Ba4Ca5Se3Te6 (space group C2)
functional: MS1
remark: doubtful
CBM effective mass: 0.40 m_0

monoclinic Pb₅SnS₆ (space group P2/m), (110)-oriented surface, t_film = 10.8 Å
functional: PBEsol
CBM depth below vacuum: 4.14 eV

VW2Cr3 (space group P4/mmm), (110) surface, 8.4 Å film
functional: vdW-DF-cx
remark: doubtful: it includes the strain energy of another functional's geometry
surface energy per unit area: 3.74 J/m^2

HfCo6Ga5 (space group Cmmm), (010) surface, 6.1 Å film
functional: HISS
D(E) averaged from about 0.2 eV below to about 0.2 eV above E_F: 0.194 states/eV per atom
spin polarization near E_F: -8.70 %
largest local spin magnetic moment μ_spin: 1.893 μ_B

orthorhombic SrAl₂Te₄ (space group Cccm), Ge on the Al site (Ge_Al), sublattice concentration 1/8
functional: BEEF-vdW
remark: doubtful: it includes the strain energy of another functional's geometry
substitutional energy: 1.40 eV

tetragonal TiPd₂ (space group I4/mmm), (001)-oriented surface, t_film = 8.6 Å
functional: PBEsol
surface energy per unit area: 1.94 J/m^2

LiO (space group C2/m)
functional: AM05
atomic volume: 9.2 Å3/atom
measured: LiO (P63/mmc): volume 8.37 Å³/atom (diffraction)

In3Al2AsSb4 (space group I-4m2), (100) surface, 4.5 Å film
functional: r²SCAN
surface energy per unit area: 0.43 J/m^2

monoclinic Pt₅Ge₂ (space group C2/c), (001)-oriented surface, t_film = 11.1 Å
functional: HSE06
D(E) averaged from about 0.2 eV below to about 0.2 eV above E_F: 0.387 states/eV per atom

KCO2H (space group Cmcm), (100) surface, 8.8 Å film
functional: PBEsol
CBM depth below vacuum: 2.52 eV

monoclinic Ag₂PbBr₄ (space group C2/m), (110)-oriented surface, t_film = 12.7 Å
functional: PBEsol
CBM depth below vacuum: 3.61 eV

tetragonal NbSiSb (space group P4/nmm), (101)-oriented surface, t_film = 13.3 Å
functional: HSE06
computed band gap: 0.00 eV

tetragonal WPd₁₂Sn₃ (space group P4/mmm)
functional: r²SCAN
formation energy per atom: -0.36 eV/atom

orthorhombic Tl₂Au₄S₃ (space group Pmmn), neutral interstitial H (Hᵢ), 36-atom cell, μ_i = μ_i(pure element)
functional: r²SCAN
formation enthalpy: 1.58 eV

Ti2NbPd (space group P4/mmm), (110) surface, 6.7 Å film
functional: r²SCAN
nearest-neighbor distance averaged over all atoms: 2.686 Å
film thickness measured between the outermost atomic centers: 4.577 Å
minimum interatomic distance: 2.662 Å

rhombohedral RbScTe₂ (space group R3̄m), (112̄0)-oriented surface, t_film = 6.4 Å
functional: PBEsol
CBM depth below vacuum: 3.28 eV

MnB2GeO6 (space group R-3), Sn substituting for B, 1 in 8
functional: MS-PBEl
remark: doubtful: the moment doesn't fit the electron count, so bands are partly filled on this k-mesh
computed maximum gap around the Fermi energy: 1.853 eV
computed energy gap between occupied and unoccupied states: 0.000 eV

paratellurite (TeO₂), Re on the Te site (Re_Te), sublattice concentration 1/8
functional: LAK
total spin magnetic moment of the cell: 3 μ_B
largest local spin magnetic moment μ_spin: 2.537 μ_B

orthorhombic ordered Pt₂ZnIn₀.₅Ga₀.₅ (space group Amm2)
functional: PET-OMAD-S (machine-learned potential)
VRH shear modulus G: 50.88 GPa
modulus of elasticity (Hill average): 139.3 GPa
largest normal-mode wavenumber at the simulation cell's Brillouin-zone center: 221.4 cm-1
Poisson's ratio from the Hill-averaged bulk and shear moduli: 0.369
polycrystalline longitudinal elastic wave velocity v_l: 4.017 km s⁻¹
polycrystalline transverse sound velocity: 1.830 km s⁻¹

trigonal Ba₆PtNi (space group P3̄1c), Pd on the Pt site (Pd_Pt), sublattice concentration 1/4
functional: PET-OMat-S (machine-learned potential)
substitutional energy: 0.65 eV

tetragonal Ga₄SnSb₂Se (space group I4̄2m), Bi on the Sb site (Bi_Sb), sublattice concentration 1/10
functional: HSE06
substitutional energy: 0.48 eV

LaH2Cl, sheet
functional: r²SCAN
cell parameter a: 4.015 Å
thickness t measured between outermost atomic centres: 7.109 Å

tetragonal ordered ZnS₀.₂₅Se₀.₅Te₀.₂₅ (space group I4̄), neutral Se-on-S antisite (Se_S), 32-atom cell, μ_i = μ_i(pure element)
functional: HSE06
remark: doubtful: it includes the strain energy of another functional's geometry
formation enthalpy: 0.13 eV

trigonal ordered Cd₀.₂₅Zn₀.₇₅S₀.₆₂₅Te₀.₃₇₅ (space group P3m1), Cu on the Zn site (Cu_Zn) (site 5 of 6), sublattice concentration 1/18
functional: r2SCAN+D3(BJ)-ATM
remark: doubtful
total spin magnetic moment of the cell: 0.216 μ_B
largest local spin magnetic moment μ_spin: 0.044 μ_B